2H-MoTe2 (space group P63/mmc), at 0.5 GPa
functional: DFT-LDA
mean electron effective mass: 0.43 m_e

trigonal ordered GaP₀.₅As₀.₅ (space group P3m1), +3% (0001) biaxial strain
functional: GGA-PBEsol
mean electron effective mass: 0.08 m_e

4H-ZnS (space group P63mc), +3% biaxial strain in the (0001) plane, other dimensions held
functional: r²SCAN
remark: doubtful
energy relative to the unstrained cell: 19.17 meV/atom

marcasite-type OsSb₂, -1% uniaxial deformation along [100]
functional: PET-OMat-S (machine-learned potential)
lowest optical phonon at the zone centre (negative if imaginary): 87.80 cm⁻¹

orthorhombic ordered PbZr₀.₅Ti₀.₅O₃ (space group Pmm2), -1.5% uniaxial deformation along [010]
functional: GGA-PBEsol
energy relative to the unstrained cell: 1.694 meV/atom
uniaxial stress, positive in tension: -2.556 GPa

hexagonal CsMnI₃ (space group P6₃/mmc), under biaxial strain of +3% in the (0001) plane, other dimensions fixed
functional: HSE
net magnetic moment: 0.00 μB/atom

trigonal ordered MgS₀.₈₇₅Se₀.₁₂₅ (space group P3m1)
functional: GGA-PBEsol
formation energy: -1.39 eV/atom

monoclinic ordered CsPbCl₁.₅Br₁.₅ (space group Cm), +1.6% (100) biaxial strain
functional: GGA-PBEsol
hole mass (harmonic mean over directions): 0.241 m_e

tetragonal ordered ZnS₀.₅Se₀.₅ (space group P4̄m2), -1.5% (110) biaxial strain
functional: GGA-PBE
lowest optical phonon at the zone centre (negative if imaginary): 77.28 cm⁻¹
mean electronic relative permittivity: 6.594
long-wavelength refractive index (mean over directions): 2.568

orthorhombic ordered Sn₀.₅Si₁.₅GeC (space group Pmm2), -1.2% (100) biaxial strain
functional: GGA-PBEsol
density of states within about 0.2 eV of the Fermi level: 0.229 states/eV per atom
energy relative to the unstrained cell: 3.080 meV/atom
mean in-plane stress, positive in tension: -2.390 GPa

orthorhombic AlB₇N₈ (space group Imm2)
functional: PBE+D3(BJ)
lattice constant a: 2.577 Å
lattice constant b: 25.98 Å
lattice constant c: 4.532 Å
density: 2.350 g/cm³
mean distance to the nearest neighbour: 1.477 Å

monoclinic WTa₃N₄ (space group P2/m)
functional: GGA-PBE
mean distance from the Ta site to its 6 nearest neighbours: 2.233 Å

hexagonal Zr₁₀Al₃As₃ (space group P6̄2m)
functional: GGA-PBE
density: 6.246 g/cm³
mean distance to the nearest neighbour: 2.794 Å
lattice constant a: 8.152 Å
lattice constant c: 5.626 Å
mean distance from the As site to its 11 nearest neighbours: 2.981 Å

Hg4S3Se (space group R-3m), at 1.5 GPa
functional: GGA-PBE
density of states within about 0.2 eV of the Fermi level: 0.456 states/eV per atom

rhombohedral Sc₃HfIr₈ (space group R3m)
functional: DFT-LDA
density of states within about 0.4 eV of the Fermi level: 0.764 states/eV per atom

ZnSO4 (space group F-43m)
functional: PBE+D3(BJ)
remark: doubtful
hole mass (harmonic mean over directions): 5.585 m_e

MoSSe, sheet, +0.5% biaxial strain in its plane
functional: HSE06@PBE
remark: doubtful
ionization energy: 6.15 eV

SiGe5N8 (space group Pm), -1.5% biaxial strain in the (001) plane
functional: DFT-LDA
remark: doubtful
hole mass (harmonic mean over directions): 6.274 m_e

SbGaSe₂Te, 2D slab
functional: GGA-PBEsol
lattice constant a: 3.914 Å
mean distance to the nearest neighbour: 2.750 Å
height between the outermost atoms: 6.572 Å

half-Heusler TiNiSn
functional: rev-vdW-DF2
remark: without LO-TO splitting
highest zone-center phonon frequency: 242 cm-1
observed: highest zone-centre phonon 255 cm⁻¹ (Raman spectroscopy)

monoclinic Ge₃C₅ (space group Cm), at a pressure of 1.5 GPa
functional: optB88-vdW
computed band gap: 0.27 eV

tetragonal LiTaO₃ (space group P4/mbm)
functional: GGA-PBEsol
volume: 11.3 Å³/atom
observed: LiTaO3 (R3c): volume 10.57 Å³/atom (293 K, diffraction)

trigonal VSn₃S₇Se (space group P3m1), -1% (0001) biaxial strain
functional: DFT-LDA
net magnetic moment: 0.09 μB/atom

NbTi3O8 (space group C2/m), -2.4% biaxial strain in the (100) plane
functional: r²SCAN
lattice constant a: 9.599 Å
lattice constant b: 5.828 Å
lattice constant c: 4.552 Å
density: 4.753 g/cm³
mean distance to the nearest neighbour: 1.959 Å
shortest distance from Nb to its first shell of neighbours: 1.981 Å

triclinic Na₄CuPdF₈ (space group P1̄)
functional: r2SCAN+rVV10
largest spin moment on one atom: 0.764 μB

orthorhombic Ti₄CN₃ (space group Cmmm), -0.5% (100) biaxial strain
functional: PW91
density of states within about 0.2 eV of the Fermi level: 0.369 states/eV per atom

trigonal ordered Ta₁.₅Nb₁.₅CS₂ (space group P3̄m1)
functional: GGA-PBEsol
density of states within about 0.4 eV of the Fermi level: 0.664 states/eV per atom

orthorhombic GaB₅N₄As₂ (space group Amm2), using the GaB₅N₄P₂ cell parameters
functional: PBE+D3(BJ)
density of states within about 0.4 eV of the Fermi level: 0.093 states/eV per atom

orthorhombic ordered Hf₀.₂₅Zr₀.₇₅O₂ (space group Pmm2), under biaxial strain of +3% in the (010) plane, other dimensions fixed
functional: PET-OMat-S (machine-learned potential)
lowest optical phonon at the zone centre (negative if imaginary): -62.78 cm⁻¹

crednerite CuMnO₂, -1.5% uniaxial deformation along [010]
functional: GGA-PBE
remark: doubtful: the smearing may have much effect on the result
net magnetic moment: 1.00 μB/atom

orthorhombic NbSi (space group Cmmm), using the ZrSi cell parameters
functional: GGA-PBEsol
mean distance to the nearest neighbour: 2.735 Å
mean distance from the Nb site to its 12 nearest neighbours: 2.932 Å

orthorhombic PtCoNiSi₆ (space group Imm2)
functional: r²SCAN
density of states within about 0.2 eV of the Fermi level: 0.151 states/eV per atom